According to LAK, lonsdaleite germanium (+2.4% (0001) biaxial strain) has a minimum optical phonon frequency ω_min at the Γ point (imaginary modes negative) of 62.49 1/cm. In the lab, GaPO4 (P3121) shows a band gap of 7.1 eV. At the GGA-PBE level, alpha-gallium orthophosphate (P3₁21) shows a theoretical smallest direct gap of 4.537 eV.